Computed values

Ta₂MoN₃ (P6̄m2)
functional: GGA-PBEsol
DOS within ~0.2 eV of E_F: 0.392 states/eV per atom
polycrystalline shear modulus in the Voigt-Reuss-Hill approximation: 205.2 GPa
Young's modulus (Voigt–Reuss–Hill average): 518.2 GPa
elastic modulus C11: 641.8 GPa
elastic modulus C12: 189.4 GPa
elastic modulus C13: 218.4 GPa

VWCO (R3m)
functional: GGA-PBEsol
DOS within ~0.2 eV of E_F: 0.521 states/eV per atom
Fermi velocity averaged over the Fermi surface: 4.016 10⁵ m/s
direction-averaged ω_p: 4.896 eV
basal-plane Drude plasma energy ħω_p: 5.852 eV
c-axis Drude plasma frequency: 1.845 eV
(ρλ)_avg over directions: 9.859 10⁻¹⁶ Ω m²

HfRuPdSi₂ (I4̄m2), same cell size and shape as HfRuNiSi₂
functional: GGA-PBEsol
DOS within ~0.2 eV of E_F: 0.357 states/eV per atom
direction-averaged ω_p: 5.353 eV
basal-plane Drude plasma energy ħω_p: 4.586 eV
c-axis Drude plasma frequency: 6.626 eV
(ρλ)_avg over directions: 11.60 10⁻¹⁶ Ω m²
basal-plane ρλ: 14.93 10⁻¹⁶ Ω m²

ordered Hf₀.₅Ti₀.₅Si₂ (F222)
functional: optB88-vdW
DOS within ~0.2 eV of E_F: 0.352 states/eV per atom

zirconium disilicide (Fddd)
functional: GGA-PBEsol
DOS within ~0.2 eV of E_F: 0.329 states/eV per atom
direction-averaged ω_p: 5.399 eV
(ρλ)_avg over directions: 12.89 10⁻¹⁶ Ω m²

Nb₂TaRu₃ (P4/mmm)
functional: GGA-PBE
DOS within ~0.2 eV of E_F: 0.988 states/eV per atom

AlCu (R3̄m)
functional: GGA-PBEsol
DOS within ~0.2 eV of E_F: 0.327 states/eV per atom
Fermi velocity averaged over the Fermi surface: 9.245 10⁵ m/s
polycrystalline shear modulus in the Voigt-Reuss-Hill approximation: 45.56 GPa
Young's modulus (Voigt–Reuss–Hill average): 121.3 GPa
elastic modulus C11: 162.4 GPa
elastic modulus C12: 105.0 GPa
observed: AlCu (body-centred orthorhombic): Young's modulus 138 GPa

ZrVC (R3m), same cell size and shape as ZrTiC
functional: GGA-PBE
DOS within ~0.2 eV of E_F: 0.969 states/eV per atom
Fermi velocity averaged over the Fermi surface: 2.591 10⁵ m/s

LaRu2Si2 (I4/mmm)
functional: GGA-PBE
DOS within ~0.2 eV of E_F: 0.442 states/eV per atom

omega-phase titanium, [112̄0]–[0001] shear strain: +0.75%
functional: r²SCAN
DOS within ~0.2 eV of E_F: 0.808 states/eV per atom
Fermi velocity averaged over the Fermi surface: 2.160 10⁵ m/s
direction-averaged ω_p: 2.702 eV
(ρλ)_avg over directions: 19.87 10⁻¹⁶ Ω m²
strain-induced change in total energy: 0.196 meV atom⁻¹
shearing stress: 0.485 GPa
observed: unstrained Ti (P63/mmc): plasma energy 2.52 eV (Drude fit by eye to infrared optical constants)

CoCuAg2 (Fm-3m)
functional: GGA-PBEsol
DOS within ~0.2 eV of E_F: 1.534 states/eV per atom
Fermi velocity averaged over the Fermi surface: 1.750 10⁵ m/s
spin polarisation near the Fermi level: -79.91 %
largest atomic spin magnetic moment: 1.608 Bohr magnetons
direction-averaged ω_p: 6.145 eV
(ρλ)_avg over directions: 7.237 10⁻¹⁶ Ω m²

LuH2 (Fm-3m), on the lattice of ScH2
functional: r²SCAN
DOS within ~0.2 eV of E_F: 0.165 states/eV per atom
Fermi velocity averaged over the Fermi surface: 8.036 10⁵ m/s
direction-averaged ω_p: 5.635 eV
(ρλ)_avg over directions: 12.68 10⁻¹⁶ Ω m²